DFT results

## Cs₂SiF₆ (space group No. 225)
DFT-PBE results
mean high-frequency relative permittivity: 1.962
orientationally averaged refractive index in the long-wavelength limit: 1.401
refractive index difference ne − no: 0.000
experiment: refractive index = 1.391 (cubic, at 589 nm)

## W₅Ge₃ (space group No. 193)
SevenNet-0 (machine-learned potential) results
mean atomic volume: 15.7 Å3/atom

## wurtzite LiI
DFT-PBE results
mean atomic volume: 33.5 Å3/atom
experiment: LiI (Fm-3m): volume = 27.00 Å³/atom (diffraction)

## La₂Ag₃Ni₃Al₄ (space group No. 38)
DFT-PBE results
formation energy per atom: -0.39 eV/atom